Formula, Symmetry, Case, Functional, Remark, Result, experiment
Co2AgZn, C2/m, -, LDA, -, enthalpy of formation 0.23 eV per atom, -
WSeTe, -, "2D form, two layers, parallel, Se over W", PBE+D3(BJ), -, lattice constant a 3.388 angstrom; average nearest-neighbor distance 2.603 angstrom; distance between the outermost atomic planes 10.13 angstrom; interlayer separation d (center to center) 6.621 angstrom, -
zinc-blende aluminium antimonide, -, -, PBE, -, volume per atom 30.1 Å³/atom, volume = 28.86 Å³/atom (diffraction)
rutile vanadium(IV) oxide, P4_2/mnm, -, r²SCAN, -, magnetic moment per atom 0.33 μ_B/atom, -
HfZrCN, C2/m, 1 + 1 superlattice, PBE, -, electronic density of states near the Fermi level (within about 0.4 eV) 0.247 states/eV per atom, -
FeCoNi, P3m1, -, PET-OMat-S (machine-learned potential), -, enthalpy of formation 0.02 eV per atom, -
SnPtS2SeTe, Pm, 2 + 2 superlattice, PBEsol, -, average nearest-neighbor distance around Pt (CN = 6) 2.498 angstrom; average nearest-neighbor distance around Sn (CN = 6) 2.698 angstrom, -
Fe2Co3Ni3, P-4m2, -, PET-OMat-S (machine-learned potential), -, bulk modulus B 175 GPa, -
cubic perovskite MgAgF3, Pm-3m, -, PBE, -, electron effective mass m* 0.45 mₑ, -
HfZrS2SeTe, Pm, 2 + 2 superlattice, r2SCAN+D3(BJ), -, average nearest-neighbor distance around Hf (CN = 6) 2.656 angstrom; average nearest-neighbor distance around Zr (CN = 6) 2.677 angstrom, -
CuAu-ordered AlGaAs2, P-4m2, -, MACE-MPA-0 (machine-learned potential), -, volume per atom 23.6 Å³/atom, -
indium(II) selenide, -, "2D form, two layers, turned 180°, Se over In", PET-MAD-S 1.6+D3(BJ) (machine-learned potential), -, interlayer binding energy of the bilayer 0.293 J m⁻², -
Cd3ZnS2Te2, Pm, -, WC, -, volume per atom 28.2 Å³/atom, -
4H-zinc(II) sulfide, P6_3mc, -, GW (G0W0@PBEsol), -, calculated band gap 3.08 eV, band gap = 3.85 eV (4H)
MnCuCdIn, P4mm, -, PBEsol, -, volume per atom 16.2 Å³/atom, -
BaSrMn2O6, P-6m2, 1 + 1 superlattice, r²SCAN, -, enthalpy of formation -2.59 eV per atom, -
MoSTe, -, "2D form, two layers, parallel, Te over a hollow", PET-OMat-S+D3(BJ) (machine-learned potential), -, interlayer binding energy of the bilayer 0.618 J m⁻², -
Ti2TaNbRu4, P4/mmm, -, MACE-MPA-0 (machine-learned potential), -, volume per atom 15.2 Å³/atom, -
molybdenum(IV) telluride, -, "2D form, two layers, turned 180°, Te over a hollow", PBEsol, -, CBM depth below vacuum 2.87 eV, -
Zn2PBr, -, 2D form, HSE06, doubtful, ionization energy 4.75 eV, -
Hf4CN3, C2/m, -, PET-OMat-S (machine-learned potential), -, enthalpy of formation -1.65 eV per atom, -
CuPt-ordered In2AsSb, R3m, -, PBEsol, -, enthalpy of formation -0.11 eV per atom, -
Cd3STeSe, Pmm2, 1 + 1 superlattice, RPBE, -, hole effective mass (harmonic mean over directions) 0.231 mₑ, -
WMoSe2TeS, P3m1, 2 + 2 superlattice, rev-vdW-DF2, -, mass per unit volume 7.886 g cm⁻³; average nearest-neighbor distance 2.538 angstrom; lattice constant a 3.323 angstrom; cell parameter along the c axis 26.31 angstrom; average nearest-neighbor distance around Te (CN = 3) 2.711 angstrom; average nearest-neighbor distance around S (CN = 3) 2.442 angstrom, -
Ti2TaNbMo4, P2_1/m, 2 + 2 superlattice, MACE-MPA-0 (machine-learned potential), -, bulk modulus B 213 GPa, -
BaSrTi2O6, P4/mmm, 1 + 1 superlattice, PBE, doubtful, hole effective mass (harmonic mean over directions) 1.144 mₑ, -
hexagonal MnNiGe, P63/mmc, -, PBE, -, magnetic moment per atom 0.96 μ_B/atom, -
Co2Ni2SiGe3, Pm, 1 + 1 superlattice, vdW-DF-cx, -, calculated band gap 0.00 eV, -
BiSbSe3, -, 2D form, r2SCAN+D3(BJ), doubtful, ionization energy 5.81 eV, -
TaCuS2, P63mc, -, vdW-DF-cx, -, calculated band gap 0.00 eV, -
Au3CuSn2Sb2, P2, 2 + 2 superlattice, r²SCAN, -, calculated band gap 0.00 eV, -
VAsBr, -, 2D form, LDA, doubtful: it includes the strain energy of another functional's geometry, enthalpy of formation -0.38 eV per atom, -